First-principles data

| formula | symmetry | case | functional | result | expt. |
|---|---|---|---|---|---|
| monoclinic Al1 Mo1 W6 | No. 12 | - | r²SCAN | unit cell dimension a 7.729 Å; length of lattice vector b 4.468 Å; cell parameter along the c axis 7.717 Å; density 16.21 g cm⁻³; ⟨dNN⟩ 2.703 Å; mean nearest-neighbour (NN) distance of molybdenum for a coordination number of 8 2.711 Å | - |
| Rh3 Sc1 Y2 | - | (010) film, about 14 Å thick ({110} on the underlying cubic axes) | GGA-PBEsol | unit cell dimension a 3.325 Å; length of lattice vector b 4.697 Å; ⟨dNN⟩ 2.775 Å; separation of the outermost nuclei along the surface normal 11.80 Å | - |
| monoclinic Ge4 Ni2 Sr1 Y1 | No. 5 | La at the Sr position, 1 in 4 | r²SCAN | unit cell dimension a 4.227 Å; length of lattice vector b 16.97 Å; cell parameter along the c axis 4.141 Å; avg. dopant–NN distance (15 neighbors) 3.235 Å; atomic volume change ΔΩ/Ω0 -0.169 % | - |
| Ga5Al7 | C2/m | - | r²SCAN | unit cell dimension a 14.74 Å; length of lattice vector b 2.835 Å; cell parameter along the c axis 10.76 Å | - |
| tetragonal Cu2 Sc3 Zn1 | No. 123 | Pd at the Cu position, 25% Pd | r²SCAN | unit cell dimension a 3.288 Å; cell parameter along the c axis 9.825 Å; avg. dopant–NN distance (8 neighbors) 2.837 Å; atomic volume change ΔΩ/Ω0 0.906 % | - |
| rhombohedral Ir1 Pt1 Te6 | No. 148 | Mn at the Ir position, 1 in 4 | r²SCAN | unit cell dimension a 6.630 Å; cell parameter along the c axis 16.27 Å; avg. dopant–NN distance (6 neighbors) 2.656 Å; atomic volume change ΔΩ/Ω0 0.566 % | - |
| cubic Ca1 In1 La1 Zn1 | No. 216 | - | r²SCAN | unit cell dimension a 7.646 Å; density 5.337 g cm⁻³; ⟨dNN⟩ 3.311 Å; closest atom–atom distance 3.311 Å | - |
| tetragonal In3 La1 Y2 | No. 123 | Al at the In position (14-fold site), 1 in 12 | r²SCAN | unit cell dimension a 3.792 Å; cell parameter along the c axis 11.53 Å; avg. dopant–NN distance (14 neighbors) 3.440 Å; atomic volume change ΔΩ/Ω0 -0.882 % | - |
| hexagonal Ba1 Bi1 Li1 | No. 194 | - | HSE | unit cell dimension a 4.997 Å; cell parameter along the c axis 9.245 Å; density 5.869 g cm⁻³; ⟨dNN⟩ 3.155 Å; closest atom–atom distance 2.885 Å | a = 4.992 Å (single crystal, 200 K, single-crystal X-ray diffraction) |
| triclinic H1 K1 Sn1 | No. 2 | As at the Sn position, 1 in 12 | r²SCAN | unit cell dimension a 4.676 Å; length of lattice vector b 5.362 Å; cell parameter along the c axis 7.086 Å; avg. dopant–NN distance 1.534 Å; atomic volume change ΔΩ/Ω0 -0.649 % | - |
| CaSc2Pt3 | P4/mmm | Co substituting for Pt (14-fold site), 1 in 12 | r²SCAN | unit cell dimension a 3.284 Å; cell parameter along the c axis 10.33 Å; avg. dopant–NN distance (14 neighbors) 2.993 Å; atomic volume change ΔΩ/Ω0 -1.071 % | - |
| Mg3Zn5S7Se | P3m1 | - | r²SCAN | unit cell dimension a 3.903 Å; cell parameter along the c axis 25.54 Å | - |
| TlGe3SbTe5 | Cm | - | r²SCAN | unit cell dimension a 7.417 Å; length of lattice vector b 4.280 Å; cell parameter along the c axis 19.21 Å | - |
| cubic BN | - | Mn at the B position, 1 in 27 | r²SCAN | unit cell dimension a 3.649 Å; avg. dopant–NN distance (4 neighbors) 1.810 Å; atomic volume change ΔΩ/Ω0 3.330 % | - |
| EuMgAl3 | F222 | - | GGA-PBEsol | unit cell dimension a 6.109 Å; length of lattice vector b 6.121 Å; cell parameter along the c axis 11.64 Å; density 3.927 g cm⁻³; ⟨dNN⟩ 2.757 Å; mean nearest-neighbour (NN) distance of magnesium for a coordination number of 8 2.888 Å | - |
| Y3GeTe2 | P-3m1 | - | r²SCAN | unit cell dimension a 4.281 Å; cell parameter along the c axis 10.70 Å | - |
| hexagonal C1 Cd1 F1 K1 O3 | No. 188 | N at the O position, 1 in 18 | r²SCAN | unit cell dimension a 5.125 Å; cell parameter along the c axis 8.897 Å; avg. dopant–NN distance 1.306 Å; atomic volume change ΔΩ/Ω0 0.594 % | - |
| CdIn2O4 | I41/amd | Be substituting for In, 1 in 8 | GGA-PBEsol | unit cell dimension a 6.497 Å; cell parameter along the c axis 8.997 Å; avg. dopant–NN distance (6 neighbors) 2.219 Å; atomic volume change ΔΩ/Ω0 -2.251 % | - |
| tetragonal Cu1 Ni1 Rh1 Ta1 | No. 119 | Ru at the Rh position, 20% Ru | r²SCAN | unit cell dimension a 3.831 Å; cell parameter along the c axis 7.236 Å; avg. dopant–NN distance (12 neighbors) 2.657 Å; atomic volume change ΔΩ/Ω0 0.166 % | - |
| Fe5Co2Pt2Ni | P4mm | - | r²SCAN | unit cell dimension a 2.765 Å; cell parameter along the c axis 16.33 Å; density 11.25 g cm⁻³; ⟨dNN⟩ 2.521 Å; closest atom–atom distance 2.430 Å | - |
| Pd3Au12In | P4/mmm | Fe substituting for Pd (site 1 of 2), 1 in 6 | r²SCAN | unit cell dimension a 4.111 Å; cell parameter along the c axis 16.25 Å; avg. dopant–NN distance (12 neighbors) 2.862 Å; atomic volume change ΔΩ/Ω0 -0.129 % | - |
| tetragonal Ge1 Nb1 O6 Sc1 | No. 102 | - | HSE | unit cell dimension a 4.645 Å; cell parameter along the c axis 9.105 Å | - |
| ZrPd2Al5 | - | (100) film, about 10 Å thick (on the ordered crystal's own axes) | GGA-PBEsol | unit cell dimension a 4.084 Å; length of lattice vector b 14.98 Å; ⟨dNN⟩ 2.585 Å; separation of the outermost nuclei along the surface normal 8.329 Å | - |
| tetragonal Ir1 Si3 U1 | No. 107 | Pd at the Ir position, 1 in 5 | GGA-PBEsol | unit cell dimension a 4.127 Å; cell parameter along the c axis 9.674 Å; avg. dopant–NN distance (5 neighbors) 2.348 Å; atomic volume change ΔΩ/Ω0 0.113 % | - |